PET-OMat-S (machine-learned potential) predicts that orthorhombic magnesium orthogermanate (Fddd) (remark: without LO-TO splitting) has a highest-frequency Γ mode without LO–TO splitting of 748 cm⁻¹. In the lab, Mg2GeO4 (Fd-3m) shows a highest zone-centre phonon of 777 cm⁻¹ (powder, Raman). r²SCAN predicts that Na2HgTe2 (P21/m) (on the lattice of In2HgTe2) (remark: without LO-TO splitting) has a highest-frequency Γ mode without LO–TO splitting of 178 cm⁻¹.